Crystal	Space group	Theory	Remark	Result	experiment
Cd3HgTl4Cl4	I-42m	PET-OMat-S (machine-learned potential)	without LO-TO splitting	highest-frequency Γ mode without LO–TO splitting 99 cm-1	-
ordered CaC2N2Se1.5S0.5	No. 1	hybrid DFT (HSE06)	-	ΔEf -0.3 eV atom⁻¹	-
fluorite-type PtAl2	Fm-3m	vdW-DF-cx	-	mean atomic volume 17 Å^3/atom	volume 17.20 Å³/atom (diffraction)
CsKCdS2	P3m1	DFT (PBEsol)	without LO-TO splitting	highest-frequency Γ mode without LO–TO splitting 284 cm-1	-
HgGa4P4Te	No. 160	vdW-DF-cx	doubtful: it includes the strain energy of another functional's geometry	ΔEf -0.2 eV atom⁻¹	-
TaPd6Al	No. 123	DFT (r2SCAN)	-	density of electronic states g(E) within roughly 0.2 eV on either side of the Fermi level 0.139 states/eV per atom	-
Zr3ScCd4	I4mm	DFT (r2SCAN)	-	ΔEf -0.2 eV atom⁻¹	-
ordered Ta0.5Nb0.5N	No. 189	rMS-RPBEl	-	mean atomic volume 11 Å^3/atom	-